Simulation summary

BLYP gives cubic elpasolite Cs$_{2}$KMnF$_{6}$ an energy of formation of -2.82 eV/atom.
BEEF-vdW gives Zr2Co in I4/mcm an energy of formation of -0.24 eV/atom. Measurements on it find a formation enthalpy of -79.3 kJ/mol (by direct synthesis calorimetry).
SCAN gives CuAl$_{2}$O$_{4}$ in Fd$\bar{3}$m, cubic an energy of formation of -2.57 eV/atom. Measurements on it find a formation enthalpy of -1824 kJ/mol (powder, DSC of the reaction with CO).
HSEsol predicts that alpha-Dy$_{2}$S$_{3}$ has an energy of formation of -2.37 eV/atom.